Calculated properties

Q: What does DFT (LDA) give for rock-salt TaC (Fm-3m)?
A: The volume per atom is 10.8 Å^3/atom.
Experimentally, it has a volume of 11.04 Å³/atom (diffraction).

Task: estimate the r²SCAN+rVV10 result for graphite (C) (P63/mmc) (-1.2% biaxial strain in the (0001) plane).
Answer: strain energy 10.68 meV per atom and avg. in-plane stress (+ = tension) -16.46 GPa